A (010) slab of wolframite-type NiWO4 (11.2 Å thick film) was studied in vdW-DF (remark: not the ground state), where its electron affinity χ equals 6.90 eV.
Within r2SCAN, a (11-20) slab of ordered Sn0.25Ge0.75 (R3m) (H-capped slab of thickness 8.3 Å) is found to have an electron affinity χ of 3.56 eV.
The (010) surface of SrH2PbO2Br2 (Cm) (6.0 Å film) was studied in PBEsol, where its electron affinity χ equals 2.28 eV.
A (11-20) slab of Pb3SnS3Se (R3m) (10.4 Å thick film) was studied in HSE06 (remark: doubtful: the cell's symmetry or starting geometry may have kept it from a lower structure), where its electron affinity χ equals 3.57 eV.
A (11-20) slab of CdZn4S2Te3 (R3m) (6.2 Å thick film) was studied in LDA, where its electron affinity χ equals 4.10 eV.
A (11-20) slab of Cd4ZnSTe4 (R3m) (6.6 Å thick film) was studied in PBEsol, where its electron affinity χ equals 3.82 eV.
Within HSE12, the (010) surface of Ga2PAs (P21/m) (13.7 Å film) is found to have an electron affinity χ of 4.07 eV.
In experiments on ZrSe2 (P-3m1), the electron affinity is 5.02 eV ((001) face, photoemission threshold minus known band gap). A freestanding sheet of ZrSe2 (R-3m) (number of layers: 3) was studied in rVV10, where its electron affinity χ equals 5.39 eV.
A (100) slab of K2PtH4 (P4_2/mnm) (8.3 Å thick film) was studied in LDA, where its electron affinity χ equals 2.14 eV.
A freestanding sheet of Sb2SSe2 (R3m) (layer count 1) was studied in PBEsol+D3 (remark: doubtful), where its electron affinity χ equals 5.46 eV.
A freestanding sheet of Hf2ZrS4Se2 was studied in HSE06, where its electron affinity χ equals 4.92 eV.
A freestanding sheet of SnPt3S2Se6 was studied in BEEF-vdW (remark: doubtful), where its electron affinity χ equals 4.90 eV.
A sheet of HfVSnS6 (Cm) (1 layer) was studied in HSEsol, where its electron affinity χ equals 5.83 eV.
Within PBEsol+D3(BJ), a (11-20) slab of Mg2HgZnS4 (P3m1) (9.9 Å thick film) is found to have an electron affinity χ of 3.81 eV.
Within PBEsol, a (110) slab of SnGe2 (Imma) (H-capped slab of thickness 11.9 Å) is found to have an electron affinity χ of 3.84 eV.
Within r2SCAN, a (11-20) slab of KCdBiCl6 (P312) (3.5 Å thick film) is found to have an electron affinity χ of 4.05 eV.
Within HSE06, a (100) slab of GaAl2As3 (Cmc2_1) (12.0 Å thick film) is found to have an electron affinity χ of 3.73 eV.
Experimentally, SrTiO3 (perovskite, Pm-3m) has an electron affinity of 4.1 eV. Within PBEsol, a (10-11) slab of SrTiO3 (R-3) (8.9 Å thick film) is found to have an electron affinity χ of 1.12 eV.
A (110) slab of pyrite-type PdN2 (3.4 Å thick film) was studied in HSE06, where its electron affinity χ equals 4.46 eV.
Within LDA, a (010) slab of CsZnInP2 (C2/m) (8.3 Å thick film) is found to have an electron affinity χ of 3.23 eV.
A (110) slab of Cs2RbAsF6 (Fm-3m) (13.3 Å thick film) was studied in HISS+SOC, where its electron affinity χ equals 0.96 eV.
Within WC, a (11-20) slab of Ga4NP3 (P3m1) (9.2 Å thick film) is found to have an electron affinity χ of 4.26 eV.
A freestanding sheet of MgVI4 (P2/m) (layer count 1) was studied in MS1, where its electron affinity χ equals 2.77 eV.
Within optB88-vdW, a (010) slab of ScWN3 (P2_1/m) (6.9 Å thick film) is found to have an electron affinity χ of 3.19 eV.